As$_{2}$CsHg$_{4}$Rb in Pmm2, #25 by DFT (PBEsol) (remark: without LO-TO splitting) => maximum zone-center phonon frequency (no LO-TO splitting) 129 1/cm
NbAu2 in Immm by PET-OMat-S (machine-learned potential) (remark: without LO-TO splitting) => maximum zone-center phonon frequency (no LO-TO splitting) 166 1/cm
InPd$_{2}$Sn in P4/mmm, #123 by MACE-MPA-0 (machine-learned potential) (remark: without LO-TO splitting) => maximum zone-center phonon frequency (no LO-TO splitting) 152 1/cm
Fe$_{3}$S$_{2}$Sn in P6$_{3}$/mmc, #194 by DFT (LDA) (remark: without LO-TO splitting) => maximum zone-center phonon frequency (no LO-TO splitting) 396 1/cm
Mn4C in Pm-3m by SevenNet-l3i5 (machine-learned potential) (remark: without LO-TO splitting) => maximum zone-center phonon frequency (no LO-TO splitting) 676 1/cm
GeSi in P$\bar{6}$m2, #187 by DFT (PBEsol) (remark: without LO-TO splitting) => maximum zone-center phonon frequency (no LO-TO splitting) 461 1/cm [observed: Si0.5Ge0.5 (diamond-type random alloy, Fd-3m): highest zone-centre phonon 490 cm⁻¹ (film, 300 K, Raman scattering)]
GeNi$_{2}$Pt$_{3}$Si$_{4}$ in Amm2, #38 by SevenNet-0 (machine-learned potential) (remark: doubtful: it relaxed to a cell whose proportions differ from the given one's by over 8%; without LO-TO splitting) => maximum zone-center phonon frequency (no LO-TO splitting) 431 1/cm
C$_{26}$H$_{26}$Br$_{2}$N$_{2}$Te$_{3}$ in P$\bar{1}$, #2 by r2SCAN+D3(BJ) (remark: without LO-TO splitting) => maximum zone-center phonon frequency (no LO-TO splitting) 3183 1/cm
C$_{38}$H$_{22}$ in P2$_{1}$/c, #14, 1 GPa by rVV10 (remark: without LO-TO splitting) => maximum zone-center phonon frequency (no LO-TO splitting) 3152 1/cm
La8W2Te4SeS in C2/m by DFT (PBEsol) (remark: without LO-TO splitting) => maximum zone-center phonon frequency (no LO-TO splitting) 217 1/cm
C$_{8}$Si$_{7}$V in P3m1, #156 by PET-OMat-S (machine-learned potential) (remark: without LO-TO splitting) => maximum zone-center phonon frequency (no LO-TO splitting) 897 1/cm
La3Cu in Pnma by PET-OMat-S (machine-learned potential) (remark: without LO-TO splitting) => maximum zone-center phonon frequency (no LO-TO splitting) 132 1/cm
Co$_{2}$NbRu$_{2}$Ti in Imm2, #44 by DFT (PBEsol) (remark: without LO-TO splitting) => maximum zone-center phonon frequency (no LO-TO splitting) 354 1/cm
CuGeMn$_{2}$O$_{6}$ in R3, #146 by PET-OMat-S (machine-learned potential) (remark: without LO-TO splitting) => maximum zone-center phonon frequency (no LO-TO splitting) 598 1/cm
Co$_{2}$Nb$_{5}$ in I4/mmm, #139 by DFT (PBEsol) (remark: without LO-TO splitting) => maximum zone-center phonon frequency (no LO-TO splitting) 241 1/cm
CKNO in R3m, #160 by DFT (PBEsol) (remark: without LO-TO splitting) => maximum zone-center phonon frequency (no LO-TO splitting) 2232 1/cm